DFT results

We ran PET-OMAD-S (machine-learned potential) on Li2AgAl (space group F-43m) (same cell size and shape as Li2AgIn) and found that its longitudinal sound velocity vl (polycrystalline) is 3.987 km s⁻¹, its transverse elastic wave velocity in the polycrystal is 2.342 km s⁻¹ and its elastic Debye temperature θD is 300.3 K. We ran MACE-MPA-0 (machine-learned potential) on Mo4InS8 (space group F-43m) and found that its longitudinal sound velocity vl (polycrystalline) is 5.500 km s⁻¹, its transverse elastic wave velocity in the polycrystal is 2.941 km s⁻¹ and its elastic Debye temperature θD is 366.7 K. We ran SevenNet-0+D3(BJ) (machine-learned potential) on K2PdF6 (space group Fm-3m) and found that its longitudinal sound velocity vl (polycrystalline) is 3.388 km s⁻¹, its transverse elastic wave velocity in the polycrystal is 1.721 km s⁻¹ and its elastic Debye temperature θD is 228.3 K. We ran PET-OMat-S (machine-learned potential) on AlLa (space group Pm-3m) and found that its longitudinal sound velocity vl (polycrystalline) is 4.228 km s⁻¹, its transverse elastic wave velocity in the polycrystal is 2.446 km s⁻¹ and its elastic Debye temperature θD is 267.9 K. When MnPtAs (space group F-43m) is calculated with PET-OMat-S (machine-learned potential), the longitudinal sound velocity vl (polycrystalline) is 3.886 km s⁻¹, the transverse elastic wave velocity in the polycrystal is 1.668 km s⁻¹ and the elastic Debye temperature θD is 213.8 K. When CdZn3Te4 (space group P-43m) is calculated with Stillinger-Weber (force field), the longitudinal sound velocity vl (polycrystalline) is 3.793 km s⁻¹, the transverse elastic wave velocity in the polycrystal is 1.944 km s⁻¹ and the elastic Debye temperature θD is 209.3 K. When L12 Pd3Sn (space group Pm-3m) is calculated with GGA-PBE, the longitudinal sound velocity vl (polycrystalline) is 4.495 km s⁻¹, the transverse elastic wave velocity in the polycrystal is 2.229 km s⁻¹ and the elastic Debye temperature θD is 292.6 K. We ran MACE-MPA-0 (machine-learned potential) on Co2ZnAs (space group Fm-3m) and found that its longitudinal sound velocity vl (polycrystalline) is 4.924 km s⁻¹, its transverse elastic wave velocity in the polycrystal is 1.875 km s⁻¹ and its elastic Debye temperature θD is 275.4 K. We ran SevenNet-l3i5 (machine-learned potential) on AgWO3 (space group Pm-3m) and found that its longitudinal sound velocity vl (polycrystalline) is 4.566 km s⁻¹, its transverse elastic wave velocity in the polycrystal is 1.540 km s⁻¹ and its elastic Debye temperature θD is 222.6 K. When rock-salt LaP (space group Fm-3m) is calculated with GGA-PBEsol, the longitudinal sound velocity vl (polycrystalline) is 5.150 km s⁻¹, the transverse elastic wave velocity in the polycrystal is 2.968 km s⁻¹ and the elastic Debye temperature θD is 328.0 K. When KBiO3 (space group Pm-3m) (on the lattice of KNbO3) is calculated with MACE-MPA-0 (machine-learned potential), the longitudinal sound velocity vl (polycrystalline) is 6.616 km s⁻¹, the transverse elastic wave velocity in the polycrystal is 3.485 km s⁻¹ and the elastic Debye temperature θD is 489.0 K. We ran GGA-PBE on Sr6SnPbO2 (space group Fm-3m) and found that its longitudinal sound velocity vl (polycrystalline) is 4.128 km s⁻¹, its transverse elastic wave velocity in the polycrystal is 2.578 km s⁻¹ and its elastic Debye temperature θD is 278.3 K. When rock salt YBi (space group Fm-3m) is calculated with CHGNet 0.3.0 (machine-learned potential), the longitudinal sound velocity vl (polycrystalline) is 2.874 km s⁻¹, the transverse elastic wave velocity in the polycrystal is 1.286 km s⁻¹ and the elastic Debye temperature θD is 136.0 K. When Pb3GeSe4 (space group Pm-3m) is calculated with GGA-PBEsol (remark: doubtful), the longitudinal sound velocity vl (polycrystalline) is 3.583 km s⁻¹, the transverse elastic wave velocity in the polycrystal is 2.032 km s⁻¹ and the elastic Debye temperature θD is 224.9 K. We ran GGA-PBE on Sc3GaGe (space group Pm-3m) and found that its longitudinal sound velocity vl (polycrystalline) is 5.403 km s⁻¹, its transverse elastic wave velocity in the polycrystal is 3.165 km s⁻¹ and its elastic Debye temperature θD is 356.3 K. We ran GGA-PBEsol on pyrite-type SnO2 (space group Pa-3) and found that its longitudinal sound velocity vl (polycrystalline) is 6.866 km s⁻¹, its transverse elastic wave velocity in the polycrystal is 3.756 km s⁻¹ and its elastic Debye temperature θD is 557.8 K. In experiments on SnO2 (P42/mnm), the longitudinal speed of sound is 6.91 km/s (polycrystal, ultrasonic) and the transverse speed of sound is 3.81 km/s. In experiments on SnO2 (rutile, P42/mnm), the Debye temperature is 563 K.